Calculated properties

NaCl-type hafnium carbide, under biaxial strain of -1% in the (001) plane
functional: GGA-PBE
remark: without LO-TO splitting
highest Γ-point phonon frequency: 457 cm⁻¹

InSe, sheet
functional: r²SCAN
remark: without LO-TO splitting
highest Γ-point phonon frequency: 227 cm⁻¹

ordered Mg$_{0.5}$Zn$_{0.5}$O [Pmma]
functional: PBE+D3(BJ)
remark: without LO-TO splitting
highest Γ-point phonon frequency: 546 cm⁻¹

NaIO$_2$Cl$_2$ [Cmcm]
functional: SevenNet-0 (machine-learned potential)
remark: without LO-TO splitting
highest Γ-point phonon frequency: 807 cm⁻¹

Sc$_2$Al$_5$BN$_8$ [P3m1]
functional: MACE-MPA-0 (machine-learned potential)
remark: without LO-TO splitting
highest Γ-point phonon frequency: 1058 cm⁻¹

S (sulfur) [P3$_1$21]
functional: PBE+D3(BJ)
remark: without LO-TO splitting
highest Γ-point phonon frequency: 464 cm⁻¹
measured: S (orthorhombic S8, Fddd): highest zone-centre phonon 470 cm⁻¹ (powder, Raman)

LiBiO$_3$ (lithium bismuthate) [R$\bar{3}$]
functional: SevenNet-0+D3(BJ) (machine-learned potential)
remark: without LO-TO splitting
highest Γ-point phonon frequency: 538 cm⁻¹

Sr2ZrRuO6 [I4/m]
functional: MACE-MPA-0 (machine-learned potential)
remark: without LO-TO splitting
highest Γ-point phonon frequency: 720 cm⁻¹

TiSe$_2$ (titanium diselenide), two-dimensional structure, +1.5% equibiaxial in-plane strain
functional: GFN1-xTB (tight binding)
remark: without LO-TO splitting
highest Γ-point phonon frequency: 226 cm⁻¹

BaPtSb [P-6m2]
functional: PET-MAD-S 1.6 (machine-learned potential)
remark: without LO-TO splitting
highest Γ-point phonon frequency: 176 cm⁻¹

Ba$_2$CaMoO$_6$ [Fm$\bar{3}$m], under biaxial strain of +3% in the (001) plane
functional: GGA-PBE
remark: without LO-TO splitting
highest Γ-point phonon frequency: 754 cm⁻¹
measured: unstrained Ba2CaMoO6 (Fm-3m): highest zone-centre phonon 802 cm⁻¹ (powder, Raman)

KNbCl$_6$ (potassium hexachloroniobate(V)) [F$\bar{4}$3m], under biaxial strain of +1.6% in the (001) plane
functional: SevenNet-l3i5+D3(BJ) (machine-learned potential)
remark: without LO-TO splitting
highest Γ-point phonon frequency: 359 cm⁻¹

GaAl2P3 [I-4m2]
functional: GGA-PBEsol
remark: without LO-TO splitting
highest Γ-point phonon frequency: 448 cm⁻¹

1T-SnSe2 [P-3m1], +3% shear strain between [1-100] and [11-20]
functional: PBE+D3
remark: without LO-TO splitting
highest Γ-point phonon frequency: 238 cm⁻¹

rock-salt TiN [Fm-3m], -0.75% uniaxial strain along [111]
functional: GGA-PBEsol
remark: without LO-TO splitting
highest Γ-point phonon frequency: 542 cm⁻¹

ScInGa$_2$Se$_6$ [P$\bar{3}$m1]
functional: GGA-PBE
remark: without LO-TO splitting
highest Γ-point phonon frequency: 235 cm⁻¹